Simulation summary

Task: estimate the MACE-MPA-0 (machine-learned potential) result for HfPt3 [Pm-3m] (on the lattice of VPt3).
Answer: wavenumber of the lowest-lying optical phonon at the Brillouin zone centre (negative if imaginary) 146.8 cm^-1

Task: estimate the PET-OMat-S (machine-learned potential) result for BaSrSn [P4/nmm, tetragonal].
Answer: V/N 43.3 Å^3/atom

Q: What does HSE06 give for W2MoNi [P4/mmm, tetragonal]?
A: The elastic tensor component C13 is 282.7 GPa, the elastic tensor component C33 is 300.8 GPa, the elastic tensor component C44 is 154.5 GPa, the polycrystalline Poisson's ratio ν (Hill average) is 0.405, the longitudinal acoustic velocity (polycrystalline average) is 4.912 km/s and the polycrystalline transverse sound velocity is 1.964 km/s.

Q: What does PBEsol+D3 give for Zn2SnPbSb4 [I-4] (remark: doubtful: it includes the strain energy of another functional's geometry)?
A: The E_f is 0.06 eV per atom.

Task: estimate the PET-OMAD-S+D3(BJ) (machine-learned potential) result for rocksalt BaTe [Fm-3m, cubic] (at p = 1 GPa).
Answer: V/N 38.9 Å^3/atom
As measured, BaTe (Fm-3m) at ambient pressure has a volume of 42.62 Å³/atom (diffraction).

Task: estimate the r2SCAN result for TiGeSi2O8 [Immm, orthorhombic].
Answer: mean separation ⟨d⟩ between titanium and its 6 closest neighbors 1.926 Å

Task: estimate the PBEsol result for Pt3SiGe [Cmcm, orthorhombic].
Answer: longitudinal acoustic velocity (polycrystalline average) 4.388 km/s, polycrystalline transverse sound velocity 1.985 km/s and Debye temperature from elastic constants 267.4 K

Task: estimate the PBEsol result for Ga4SnSb2Se [I-42m, tetragonal].
Answer: E_f -0.15 eV per atom

Q: What does PET-OMat-S (machine-learned potential) give for LaIrGe [P-6m2]?
A: The E_f is -0.80 eV per atom.

Task: estimate the HSE12 result for Ti2TaAl [Fm-3m, cubic].
Answer: computed energy band gap 0.00 eV

Q: What does r2SCAN give for NbVO5 [Pmn21] (+2.4% biaxial strain in the (001) plane)?
A: The lattice parameter along the a axis is 3.788 Å, the b-axis length is 4.126 Å, the c-axis length is 12.09 Å, the volumetric mass density is 3.936 g cm⁻³, the average nearest-neighbor distance is 1.764 Å and the shortest V–neighbor distance in the first coordination shell is 1.578 Å.

Task: estimate the MACE-MPA-0 (machine-learned potential) result for Mn2VO4 [C2/m, monoclinic] (remark: not the ground state).
Answer: Hill shear modulus 38.41 GPa, modulus of elasticity (Hill average) 106.0 GPa, polycrystalline Poisson's ratio ν (Hill average) 0.380, longitudinal acoustic velocity (polycrystalline average) 6.974 km/s, polycrystalline transverse sound velocity 3.065 km/s and Debye temperature from elastic constants 437.6 K

Q: What does PET-OMat-S (machine-learned potential) give for LaWN2 [P4/mmm, tetragonal]?
A: The Hill shear modulus is 119.9 GPa, the modulus of elasticity (Hill average) is 290.9 GPa, the elastic tensor component C11 is 535.6 GPa, the elastic tensor component C12 is 105.5 GPa, the elastic tensor component C13 is 89.17 GPa and the elastic tensor component C33 is 153.0 GPa.

Task: estimate the HSE06 result for Pb2SnSe3 [P2_1/m, monoclinic].
Answer: computed minimum direct band gap 0.227 eV
When Pb2SnSe3 (alloy, Fm-3m) is measured, the band gap is 0.1 eV (film, doped, 2 K, infrared Landau-level magneto-spectroscopy).

Task: estimate the PBEsol result for BaPt2P4 [Immm, orthorhombic].
Answer: compression modulus 117 GPa

Q: What does HSE06 give for Nb3Pd2 [I4/mmm, tetragonal]?
A: The wavenumber of the lowest-lying optical phonon at the Brillouin zone centre (negative if imaginary) is 83.06 cm^-1.

Task: estimate the HSE06 result for ZnYSn2 [I4/mmm, tetragonal].
Answer: computed energy band gap 0.00 eV

Q: What does PET-OMat-S (machine-learned potential) give for GdCuO2 [P6_3/mmc, hexagonal] (at p = 4.5 GPa)?
A: The wavenumber of the lowest-lying optical phonon at the Brillouin zone centre (negative if imaginary) is 40.92 cm^-1.

Task: estimate the HSE06 result for CdHg3ZnTe5 [Imm2] (at 2 GPa).
Answer: computed energy band gap 0.73 eV

Q: What does HSE06 give for Ga5N2As3 [Imm2, orthorhombic] (remark: doubtful: it includes the strain energy of another functional's geometry)?
A: The E_f is -0.26 eV per atom.

Q: What does r2SCAN give for ZrNb2C2 [R-3m, rhombohedral]?
A: The E_f is -0.80 eV per atom.

Task: estimate the PBEsol result for CaCuGeH [P4/nmm, tetragonal].
Answer: E_f -0.42 eV per atom

Q: What does PET-MAD-S 1.6 (machine-learned potential) give for Sn5GeSi3C [Cm, monoclinic]?
A: The Hill shear modulus is 35.52 GPa, the modulus of elasticity (Hill average) is 90.11 GPa, the highest zone-center phonon frequency of the computed cell is 561.0 cm^-1, the mixing enthalpy with respect to Imm2 Sn5GeSi4 and Imm2 Sn5GeC4 is 48.06 meV per atom, the polycrystalline Poisson's ratio ν (Hill average) is 0.269 and the theoretical Vickers hardness (H_v, empirical model) is 5.363 GPa.

Task: estimate the HSE06 result for InGaPAs [Pmm2].
Answer: computed energy band gap 1.11 eV